Computed values

Crystal, Space group, Case, Functional, Calculated minimum direct band gap [eV], experiment
wurtzite ZnO, P63mc, -, DFT-LDA, 0.789, band gap = 3.34 eV
PbSrHf2O6, Amm2, on the lattice of BaSrHf2O6, HSE06@PBE, 4.973, -
In2GaAlO6, P-6m2, -, GW (G0W0 from PBE), 3.736, -
3C-SiC, -, -1.5% uniaxial strain along [110], HSE06@PBE, 5.602, "unstrained SiC (3C, F-43m): smallest direct gap = 6.0 eV (298 K)"
Sc2AlN3, "P-3m1, No. 164", "+3% uniaxial strain along [1-100], other dimensions held", HSE, 3.065, -
KInF4, "I4/mcm, No. 140", -, WC, 3.214, -
InGa2N3, Cm, +1.5% biaxial strain in the (001) plane, GGA-PBEsol, 0.681, -
Zn2GaAl3O8, "Cm, No. 8", -, revPBE, 2.408, -
Zn5S3SeTe, "Imm2, No. 44", -, BLYP, 1.134, -
MgCdZn2O4, "P3m1, No. 156", -1.5% biaxial strain in the (0001) plane, PBE+D3(BJ), 0.463, -
cubic perovskite BaZrO3, -, -, r²SCAN, 3.947, "smallest direct gap = 4.89 eV (cubic perovskite, UV-visible transmittance)"
Cs6OCl4, "R-3c, No. 167", -1% uniaxial strain along [0001], DFT-LDA, 2.080, -
Ba2HfO4, "I4/mmm, No. 139", -, GW (G0W0 from PBE), 4.885, -
WSSe, P-3m1, +1.2% biaxial strain in the (0001) plane, LDA (VWN), 1.544, "WSSe (alloy, P63/mmc): optical gap = 1.77 eV (1 layer, micro-photoluminescence peak)"
Sc3Al2N5, "Immm, No. 71", -, HSE, 2.255, -
AgGaS2, R3m, -, GGA-PBEsol, 0.748, AgGaS2 (I-42d): band gap = 2.75 eV (298 K)
B1 LiF, -, -, GW (G0W0 from PBE), 13.55, "band gap = 13.6 eV (direct, at zone centre)"
Sr2SbNbO6, "Amm2, No. 38", -, GGA-PBEsol, 2.652, -
Ga3NO3, "R-3m, No. 166", "+2% uniaxial strain along [11-20], other dimensions held", HSE06@PBE, 2.834, -
K2SnF6, "P-3m1, No. 164", -, rSCAN, 6.324, -
In3AlP3As, "R3m, No. 160", -, B3LYP, 1.792, -
HgSiNP, "P3m1, No. 156", -1.5% uniaxial strain along [11-20], HSE06+D3(BJ), 0.838, -
tetragonal perovskite PbTiO3, -, +0.8% biaxial strain in the (001) plane, GW (G0W0 from PBE), 3.585, -
Pb4S2SeTe, P3m1, -, GGA-PBEsol, 1.072, -